Calculated properties

Calculations on hexagonal W2TaCN2 (P-6m2) with PET-MAD-S 1.6 (machine-learned potential) yield a modulus of rigidity (Hill average) of 169.9 GPa, a VRH Young's modulus of 426.5 GPa, a C11 of 487.6 GPa, a C12 of 177.6 GPa, a C13 of 169.4 GPa and a C33 of 619.0 GPa.
With GFN1-xTB (tight binding), we obtain for rhombohedral Ga2PAs (R-3m) a modulus of rigidity (Hill average) of 30.58 GPa, a VRH Young's modulus of 80.64 GPa, a C11 of 114.2 GPa, a C12 of 53.02 GPa, a C13 of 56.69 GPa and a C33 of 106.3 GPa.
With PET-OMAD-S (machine-learned potential), we obtain for tetragonal AlIn2N2As (I-4m2) a modulus of rigidity (Hill average) of 28.22 GPa, a VRH Young's modulus of 78.06 GPa, a C11 of 149.6 GPa, a C12 of 95.39 GPa, a C13 of 97.05 GPa and a C33 of 126.5 GPa.
Calculations on trigonal NbTaC (P3m1) (periodic 1/1 multilayer) with PET-OMat-S (machine-learned potential) yield a modulus of rigidity (Hill average) of 100.6 GPa, a VRH Young's modulus of 261.9 GPa, a highest Γ-point phonon frequency of the simulation cell of 628.3 cm⁻¹, a Poisson's ratio (Hill) of 0.301, an aggregate compressional wave velocity V_P of 5.624 km s⁻¹ and a polycrystalline shear wave velocity of 2.998 km s⁻¹.
With PET-OMat-S (machine-learned potential), we obtain for B2 AuMg a modulus of rigidity (Hill average) of 32.49 GPa, a VRH Young's modulus of 85.94 GPa, a C11 of 104.8 GPa, a C12 of 68.62 GPa, a C44 of 48.05 GPa and a Poisson's ratio (Hill) of 0.323.
With PET-OMat-S (machine-learned potential), we obtain for trigonal Mg3P2 (P-3m1) a modulus of rigidity (Hill average) of 26.45 GPa, a VRH Young's modulus of 69.43 GPa, a C11 of 115.7 GPa, a C12 of 51.95 GPa, a C13 of 33.00 GPa and a C33 of 95.14 GPa.
With LDA, we obtain for rhombohedral Sr2NCl (R-3m) a modulus of rigidity (Hill average) of 35.37 GPa, a VRH Young's modulus of 88.81 GPa, a C11 of 112.8 GPa, a C12 of 35.31 GPa and a C13 of 36.75 GPa.
With PET-MAD-S 1.6 (machine-learned potential), we obtain for tetragonal Mo2GeSi3 (P4mm) a modulus of rigidity (Hill average) of 170.9 GPa, a VRH Young's modulus of 390.5 GPa, a C11 of 354.7 GPa, a C12 of 104.2 GPa, a C13 of 69.04 GPa and a C33 of 447.6 GPa.
Calculations on cubic PbCuLi2 (F-43m) with PET-OMat-S (machine-learned potential) yield a modulus of rigidity (Hill average) of 24.28 GPa, a VRH Young's modulus of 61.70 GPa, a C11 of 58.94 GPa, a C12 of 37.77 GPa, a C44 of 41.89 GPa and a Poisson's ratio (Hill) of 0.271.
With PBEsol, we obtain for wurtzite BeO a modulus of rigidity (Hill average) of 154.1 GPa, a VRH Young's modulus of 373.8 GPa, a C11 of 435.8 GPa, a C12 of 125.5 GPa and a C13 of 89.37 GPa. As measured, it has a shear modulus of 162 GPa (bromellite, 298 K), a Young's modulus of 310 GPa (wurtzite, ceramic, 298 K), a C11 of 460.6 GPa (wurtzite, 298 K, ultrasonic), a C12 of 126.5 GPa (bromellite, single crystal) and a C13 of 88.48 GPa (wurtzite, single crystal, 298 K, adiabatic).
Calculations on cubic MgCa3Ge2 (Pn-3m) with PBEsol yield a modulus of rigidity (Hill average) of 19.29 GPa, a VRH Young's modulus of 49.72 GPa, a highest Γ-point phonon frequency of the simulation cell of 244.0 cm⁻¹, a mixing energy relative to Mg2Ge and Ca2Ge in the Fm-3m structure of 33.25 meV atom⁻¹, a Poisson's ratio (Hill) of 0.289 and an aggregate compressional wave velocity V_P of 4.775 km s⁻¹.
Calculations on 2H-ZnS (pressure: 8 GPa) with PBEsol yield a modulus of rigidity (Hill average) of 31.68 GPa, a VRH Young's modulus of 86.88 GPa, a C11 of 156.0 GPa, a C12 of 95.23 GPa and a C13 of 80.53 GPa. As measured, ZnS (P63mc) at ambient pressure has a shear modulus of 33.3 GPa (single crystal), a Young's modulus of 87.3 GPa (single crystal), a C11 of 122 GPa (single crystal, ultrasonic) and a C12 of 59 GPa (single crystal, ultrasonic). As measured, ZnS (wurtzite (2H), P63mc) at ambient pressure has a C13 of 45 GPa (single crystal, 298 K).